First-principles data

Compound, Symmetry, System, Method, Remark, Result, measured
rhombohedral Mn₂TeSe, "R3̄m, no. 166", -, DFT-PBEsol, -, largest on-site spin moment 3.883 μB, -
Co2NiPtB2, Fmm2, -, DFT-PBEsol, -, largest on-site spin moment 0.719 μB; enthalpy of mixing ΔH_mix from the Fmmm end members CoNiB and CoPtB -31.19 meV atom⁻¹, -
monoclinic CrCsCl₃, "C2/m, no. 12", -, PBEsol+U, not the ground state, largest on-site spin moment 3.754 μB, "CrCsCl3 (phase not stated): ordered moment = 3.2 μB (for Cr, neutron diffraction)"
Be3CuO4, Amm2, -, DFT-HSE06, -, largest on-site spin moment 0.736 μB, -
Cu3Ni5, I4/mmm, -, WC, -, largest on-site spin moment 0.426 μB, -
MnS, R-3m, -, DFT-PBE, -, largest on-site spin moment 4.145 μB, "MnS (Fm-3m): ordered moment = 4.54 μB (for Mn, at 4.2 K, by neutron diffraction)"
monoclinic CrF₂, "P2₁/c, no. 14", "(0 0 1) surface plane, 11.8 Å thick", RPBE, -, largest on-site spin moment 3.580 μB, -
rhombohedral NiO, "R3̄m, no. 166", -, DFT-PBEsol, -, largest on-site spin moment 1.261 μB, "ordered moment = 2 μB (rhombohedral, for Ni, neutron diffraction)"
tetragonal CuCdF₄, "I4/mcm, no. 140", -, r²SCAN+rVV10, -, largest on-site spin moment 0.769 μB, -
monoclinic MnMg₂Se₃, "C2/m, no. 12", -, RPBE, -, largest on-site spin moment 4.345 μB, -
monoclinic Sn₃Pb₅Se₈, "P2/m, no. 10", "neutral Se vacancy (V_Se) (site 3 of 5), supercell size: 32 atoms", HSEsol, -, largest on-site spin moment 0.000 μB, -
calcite-type CrBO₃, -, -, DFT-PBE, -, largest on-site spin moment 2.824 μB, -